First-principles data

Zr3CN2 in Fmmm by GGA-PBE => atomic volume 12.5 A^3/atom
zinc-blende GaAs in F-43m by r2SCAN+D4 => atomic volume 22.5 A^3/atom [lab value: volume = 22.59 Å³/atom (diffraction)]
PtNiGe2 in P21/m, (010) face, 3.6 Å thick film by GGA-PBEsol => electronic density of states near the Fermi level (within about 0.2 eV) 0.515 states/eV per atom
ordered SrZr0.5Ti0.5O3 in P4mm by GGA-PBE => crystal density 5.021 g/cc, lattice parameter a 5.686 Å, c-axis length 4.198 Å
Cs2Pd2PtS4 in Fmmm by GGA-PBEsol => crystal density 5.668 g/cc, avg. NN distance rNN 2.632 Å, lattice parameter a 6.237 Å, lattice constant b 10.83 Å, c-axis length 13.91 Å, mean separation ⟨d⟩ between platinum and its 4 closest neighbors 2.335 Å
YAgPb in P-62m by DFT-LDA => electronic density of states near the Fermi level (within about 0.2 eV) 0.162 states/eV per atom
SnSi2Ge3 in Imm2, (010) face, slab thickness 6.1 Å, H-passivated by GGA-PBE => electron affinity (EA) 3.46 eV
ordered W0.5Mo0.5S0.5Te1.5 in P3m1, neutral S-on-W antisite (S_{W}), 24-atom cell, μi = μi(pure element) by r2SCAN+rVV10 => formation energy E_f 4.23 eV
ordered In0.5Ga0.5S in Pmn21, (100) face, 3.8 Å thick film by HSE06@PBE => theoretical energy gap 1.90 eV
zinc-blende CuCl in F-43m by r²SCAN => atomic volume 19.2 A^3/atom [lab value: volume = 19.90 Å³/atom (diffraction)]
CrSiTe3 in R-3 by DFT-LDA => theoretical energy gap 0.46 eV [lab value: band gap = 0.4 eV (layered rhombohedral R-3, single crystal, 300 K, UV-visible absorption)]
BN in P-6m2 by rev-vdW-DF2 => lattice parameter a 2.512 Å, c-axis length 6.518 Å, crystal density 2.313 g/cc, avg. NN distance rNN 1.450 Å, mean layer spacing 3.259 Å [lab value: a = 2.504, c = 6.674 Å (α-BN, graphite type); BN (zincblende, F-43m): density = 3.49 g/cm³ (ceramic, sintered compact)]
Fe2As in P4/nmm, (100) face, 3.6 Å thick film by WC (remark: doubtful: it includes the strain energy of another functional's geometry) => surface energy γ 1.89 J/m^2
ZrSeTe in P-3m1, sheet, 3 layers by DFT-LDA => WF 5.17 eV
TiGeSi in C2/c, (001) face, 10.8 Å thick film by GGA-PBEsol => WF 3.97 eV
KNaGeF6 in F-43m, (110) face, 5.9 Å thick film by GGA-PBE => theoretical minimum direct band gap 5.528 eV